formula & symmetry & case & method & remark & result & experiment \\
\hline
LiAgF4 & P21/c & +3% uniaxial strain along [100] & DFT (r2SCAN) & - & calculated smallest direct gap 2.017 eV & - \\
Al2PSb & P-4m2 & on the lattice of Al2AsSb & DFT (PBEsol) & - & lowest optical phonon at the zone centre (negative if imaginary) 101.4 cm⁻¹ & - \\
Pb3HfF10 & Pmmm & - & BLYP & doubtful: it includes the strain energy of another functional's geometry & formation energy -2.99 eV per atom & - \\
HfWSe5 & I4mm & - & PET-OMat-S (machine-learned potential) & - & formation energy -0.22 eV per atom & - \\
tungsten trisulfide (WS$_3$) & P6/mmm, #191 & - & DFT (PBE) & - & density of states within about 0.4 eV of the Fermi level 0.538 states/eV per atom; shear modulus (Hill average) 39.37 GPa; Young's modulus (Hill average) 100.2 GPa; elastic constant C11 151.9 GPa; elastic constant C12 36.20 GPa; elastic constant C13 21.38 GPa & - \\
YTaO4 & I-4m2 & - & DFT (r2SCAN) & doubtful: it includes the strain energy of another functional's geometry & formation energy -3.49 eV per atom & YTaO4 (M' monoclinic, P2/c): formation enthalpy -2067 kJ/mol (powder, 298 K, oxide melt solution calorimetry with literature oxide enthalpies) \\
potassium selenide (K$_2$Se) & Fm$\bar{3}$m, #225 & with the lattice vectors of K$_2$Te & DFT (r2SCAN) & doubtful & hole mass (harmonic mean over directions) 3.619 m_e & - \\
rock-salt TiC & Fm-3m & +2% uniaxial strain along [001], other dimensions held & MEAM (force field) & without LO-TO splitting & highest zone-center phonon frequency 712 cm⁻¹ & - \\